| compound | space group | system | theory | remark | net magnetic moment μ [μ_B/atom] | experiment |
|---|---|---|---|---|---|---|
| Cu3Au-type VPt3 | - | +1% uniaxial strain along [111] | LAK | doubtful | 0.36 | unstrained VPt3 (Pm-3m): saturation moment per atom = 0.025 μB (4.2 K, high-field magnetization to 150 kOe) |
| LuMgTi4Co6 | I4/mmm | - | LDA | - | 0.00 | - |
| Ti4NbCo3 | P4/mmm | - | GGA-PBEsol | - | 0.21 | - |
| Mn2Fe2Ni | I4mm | +1% uniaxial strain along [001] | r2SCAN+rVV10 | - | 2.81 | - |